Simulation summary

PET-OMat-S+D3(BJ) (machine-learned potential) gives ScO2 in C2/m (-1.5% uniaxial strain along [100]) (remark: without LO-TO splitting) a highest Γ-point phonon frequency of 931 cm^-1.

LDA predicts that Ba3Sr in Cmmm has a heat of formation of 0.00 eV atom⁻¹.

HISS+SOC gives InAlP2 in I-42d (-3% (001) biaxial strain) a lowest ω_opt(Γ) (< 0 if imaginary) of 89.17 cm^-1.

r²SCAN gives Y2PtCu in Fm-3m a DOS within ~0.2 eV of E_F of 0.585 states/eV per atom, an average electron speed at the Fermi level of 5.815 10⁵ m/s, a Hill shear modulus of 38.09 GPa, an E_Hill of 101.2 GPa, a second-order elastic constant C11 of 149.5 GPa and a second-order elastic constant C12 of 72.93 GPa.

r²SCAN gives ZnCuTeF in P4/nmm a calculated density of 6.993 g/cc, a mean NN distance of 2.432 angstrom, a unit cell dimension a of 3.776 angstrom, a c-axis lattice parameter of 9.178 angstrom and an average distance from the Zn site to its 4 nearest neighbors of 2.227 angstrom.

MACE-MPA-0 (machine-learned potential) gives sodium monouranate in I4/mmm a heat of formation of -2.72 eV atom⁻¹. When Na2UO4 (phase not stated) is measured, the formation enthalpy is -1862 kJ/mol, or -2.757 eV/atom (298 K).

PBEsol gives HgF2 in Fm-3m an atomic volume of 14.2 Å3/atom. In the lab, it shows a volume of 14.17 Å³/atom (diffraction).

mBEEF gives Rb6Au4BrCl in I4/mmm an atomic volume of 36.6 Å3/atom.

PBEsol gives CsZnSbCl6 in P312 a bulk modulus B_0 of 16 GPa.

r²SCAN predicts that Li4CuPBrCl in Imm2 has an electron effective mass of 0.55 m₀.

rev-vdW-DF2 gives SrRh3Ga2 in P6/mmm a second-order elastic constant C44 of 72.86 GPa, a VRH Poisson's ratio of 0.288, a longitudinal sound speed in the polycrystalline material of 5.095 km/s, a shear sound speed (polycrystalline) of 2.781 km/s and a Debye temperature (elastic) of 353.0 K.

MACE-MPA-0 (machine-learned potential) predicts that MnMoAl in P4/nmm has a lowest ω_opt(Γ) (< 0 if imaginary) of 117.4 cm^-1.

PBEsol predicts that VTa3CN3 in P3m1 (cell parameters taken from VW3CN3) has a room-temperature resistivity of 22.5 micro-ohm cm.

HSE06 predicts that Ca4TeO3 in Pm-3m has an orientationally averaged effective hole mass (harmonic average) of 0.476 m₀.

rev-vdW-DF2 gives Ca6PtAg in Amm2 a lowest ω_opt(Γ) (< 0 if imaginary) of 54.45 cm^-1.

PET-OMAD-S (machine-learned potential) gives Rb2NaCaF6 in Fm-3m (under 3 GPa pressure) (remark: without LO-TO splitting) a highest Γ-point phonon frequency of 453 cm^-1.

PBEsol gives strontium aluminum niobate in Fm-3m (+1% (001) biaxial strain) an atomic volume of 11.9 Å3/atom.

MACE-MPA-0 (machine-learned potential) gives LiPr2Se3H in Immm a heat of formation of -1.43 eV atom⁻¹.

PET-MAD-S 1.6 (machine-learned potential) predicts that Hf2ZnN in R-3m has a lowest ω_opt(Γ) (< 0 if imaginary) of 106.2 cm^-1.

PBEsol gives La2InSn3Al4 in Amm2 (on the lattice of La2InGa3Al4) a mean NN distance of 2.721 angstrom and an average distance from the Sn site to its 5 nearest neighbors of 2.649 angstrom.

r²SCAN gives Na2SnZrS4 in P2/m a heat of formation of -1.38 eV atom⁻¹.

LDA+U predicts that PbFe2S4 in I4/m has a theoretical minimum direct band gap of 1.294 eV.

PBEsol predicts that In4AlP4Sb in Imm2 (remark: without LO-TO splitting) has a highest Γ-point phonon frequency of 385 cm^-1.

BLYP gives HfTi3P2 in I4mm a DOS within ~0.2 eV of E_F of 0.626 states/eV per atom.